rubidium bromide (space group Pm-3m), +4.5% shear strain between [001] and [110] by LDA => strain energy 2.245 meV/atom, shear stress component 0.516 GPa
K2NaGaAs2 (space group Ibam) by SCAN (remark: doubtful) => directionally averaged hole effective mass (harmonic mean) 0.457 mₑ
AlB5N6 (space group P3m1), -2% uniaxial strain along [1-100] by PBEsol => calculated E_gap 2.85 eV
scandium aluminate (space group Cm), -2.4% uniaxial strain along [100], other dimensions held by HSE06 => calculated E_gap 4.99 eV
AsGaB2N4 (space group Pm) by MACE-MPA-0 (machine-learned potential) => V/N 9.2 A^3/atom
ordered Ta0.5Nb0.5P (space group Pmc2_1) by PBE => V/N 18.4 A^3/atom
PtAuSn8 (space group C222), -2.4% biaxial strain in the (010) plane by PBE => strain energy 7.062 meV/atom, average in-plane stress (tensile positive) -2.192 GPa
ordered InSb0.25As0.75 (space group P-43m) by PBEsol => empirically predicted hardness HV 3.637 GPa, polycrystalline P-wave velocity 3.866 km s⁻¹, polycrystalline shear wave velocity 2.071 km s⁻¹, θD from elastic constants 222.2 K
wurtzite GaN (space group P63mc) by RPBE => Voigt–Reuss–Hill shear modulus 94.31 GPa, VRH Young's modulus 234.3 GPa, elastic stiffness c11 291.4 GPa, elastic stiffness c12 98.26 GPa, elastic stiffness c13 67.22 GPa; vs lab value: shear modulus = 123 GPa (isotropic average of measured elastic constants), Young's modulus = 294 GPa, C11 = 390 GPa (298 K), C12 = 145 GPa (single crystal, 300 K), C13 = 106 GPa (wurtzite, single crystal, bulk)
IrCo2Al (space group P4/mmm) by PET-OMat-S (machine-learned potential) => formation energy from the elements -0.22 eV per atom
PtCo3GeSi3 (space group R3), at 7.5 GPa by revPBE => density of states N(E) averaged over approximately EF ± 0.2 eV 0.429 states/eV per atom
ordered Zr0.5Ti0.5S2 (space group P2_1/m) by PBEsol => average distance from the S site to its first coordination shell 2.536 Å
CoFe (space group Cm), +1.6% uniaxial strain along [100] by MACE-MPA-0 (machine-learned potential) => V/N 11.7 A^3/atom; vs lab value: unstrained CoFe (Pm-3m): volume = 11.66 Å³/atom (diffraction)
PtNi3GeSi3 (space group Pm) by r2SCAN => a-axis lattice constant 5.271 Å, length of lattice vector b 3.436 Å, c lattice constant 5.776 Å, mass density 8.382 g/cm³, average nearest-neighbor distance 2.306 Å, cell angle beta (conventional cell) 90.49 degrees
Mg2CdPAs (space group P3m1), +2.4% biaxial strain in the (0001) plane, other dimensions held by PBE0@PBE => calculated direct gap Eg,dir 1.391 eV
D022 TaAl3 (space group I4/mmm) by PBEsol => basal-plane ρλ 55.58 10⁻¹⁶ Ω m², bulk resistivity × MFP, c direction 41.08 10⁻¹⁶ Ω m²